With HSE06, we obtain for ZrCo$_{5}$ (P6/mmm) (remark: doubtful: the run may have ended in a false, metastable or unconverged electronic or spin state) an energy relative to the F$\bar{4}$3m phase of 55.80 meV/atom.

With HSE06, we obtain for CS2 (P-3m1) a computed energy gap of 0.00 eV.

Calculations on CdIn$_{2}$SiO$_{6}$ (R3) (R3 ordered phase, 62% dissimilar pairs) with WC (remark: doubtful: it includes the strain energy of another functional's geometry) yield a heat of formation of -1.80 eV/atom.

With HSE06, we obtain for K$_{3}$OsS$_{4}$ (I4/mmm) (cell parameters taken from Rb$_{3}$OsS$_{4}$) (remark: doubtful) a computed energy gap of 0.22 eV.

With PBEsol, we obtain for Sr4Pt3P (Pmm2) a heat of formation of -0.84 eV/atom.

Calculations on Sn$_{2}$H$_{2}$Cl$_{4}$ (P2$_{1}$/c) (2 GPa) with DD-RSH-CAM yield a computed energy gap of 5.33 eV.

Calculations on CoPtCu$_{5}$ (R3m) (ε$_{biax}$ = +1.2% in the (0001) plane) with PBEsol+DMFT yield a computed energy gap of 0.00 eV.

Calculations on 3R-MoSe$_{2}$ with HSE12 yield a computed energy gap of 1.66 eV. As measured, MoSe2 (R3m) has an optical gap of 1.54 eV (nanostructure, 1 layer, photoluminescence).